Computed values

We ran DFT-HSE06 on K2NiF4-type Sr2TiO4 and found that its V/N is 13.5 Å³/atom. When it is measured, the volume is 13.58 Å³/atom (diffraction). When K3Ag3SbAs in R3m, no. 160 is calculated with SevenNet-0+D3(BJ) (machine-learned potential), the V/N is 28.1 Å³/atom. We ran PET-OMat-S (machine-learned potential) on Hf6Co4Cu5Au in Amm2, no. 38 and found that its V/N is 15.7 Å³/atom. We ran r2SCAN+SOC on LaCuIrGe2 in I-4m2, no. 119 and found that its V/N is 18.6 Å³/atom. When LiAgSO4 in I-4, no. 82 is calculated with MACE-MPA-0 (machine-learned potential), the V/N is 14.8 Å³/atom. We ran MACE-MPA-0 (machine-learned potential) on Pd5PtSn8 in P2/m, no. 10 and found that its V/N is 22.1 Å³/atom. When Fr4Zn2Cd2SbAs3 in Imm2 is calculated with PET-MAD-S 1.6 (machine-learned potential), the V/N is 35.9 Å³/atom. We ran DFT-r2SCAN on Sc2Te3 in R-3c, no. 167 and found that its V/N is 30.6 Å³/atom. In the lab, Sc2Te3 (Fddd) shows a volume of 29.41 Å³/atom (298 K, diffraction). We ran PET-OMat-S (machine-learned potential) on PdCu3 in I4/mmm, no. 139 and found that its V/N is 12.8 Å³/atom. When PdCu3 (P4/mmm) is measured, the volume is 12.50 Å³/atom (diffraction). We ran PET-OMat-S (machine-learned potential) on TiIr2Ga in I4/mmm, no. 139 and found that its V/N is 14.6 Å³/atom. We ran DFT-PBEsol on Ta3PdPt2 in P4/mmm, no. 123 and found that its V/N is 15.9 Å³/atom. When Ba4SiCl4 in C2/m, no. 12 is calculated with DFT-PBEsol, the V/N is 38.5 Å³/atom.